Simulation summary

δ-AuSn (space group P63/mmc) (-1.5% uniaxial strain along [0001]) was studied in DFT-PBEsol (remark: doubtful), where its strain-induced change in total energy equals 2.350 meV/atom.

Within rev-vdW-DF2, Sn3S4Te2 (space group No. 156) (under biaxial strain of -1% in the (0001) plane) is found to have an atomic volume of 25 Å³/atom.

Pt4MgGa5 (space group Cm) (+2% uniaxial strain along [001]) was studied in DFT-HSE06, where its density of states within about 0.2 eV of the Fermi energy equals 0.219 states/eV per atom, its strain-induced change in total energy equals 2.852 meV/atom and its uniaxial stress σ (positive in tension) equals 2.610 GPa.

Within DFT-HSE06, ZnBi2 (space group No. 164) ([1-100], [0001] shear strain component = +5.4%) (remark: doubtful: the cells may differ in a second way, such as a distortion that only some of them made, so their differences needn't come from the stated change) is found to have a density of states within about 0.2 eV of the Fermi energy of 0.308 states/eV per atom.

K2MgH4 (space group No. 139) was studied in DFT-PBEsol, where its theoretical Eg^dir equals 3.716 eV.

Hf7Ni6 (space group No. 166) was studied in SevenNet-l3i5 (machine-learned potential) (remark: without LO-TO splitting), where its highest optical phonon frequency at Γ equals 250 cm-1.

Within WC, delta2-molybdenum mononitride ([11-20], [1-100] shear strain component = +5.4%) is found to have a density of states within about 0.2 eV of the Fermi energy of 0.494 states/eV per atom and an average electron speed at the Fermi level of 6.610 10⁵ m/s.

Within TASK, Ruddlesden–Popper K2SrTa2O7 (uniaxial strain ε = -3% along [110]) is found to have a theoretical band gap of 3.2 eV. Experiment gives K2SrTa2O7 (I4/mmm) an optical gap of 3.8 eV (roughly, at an unstated temperature, by diffuse reflectance, on a powder).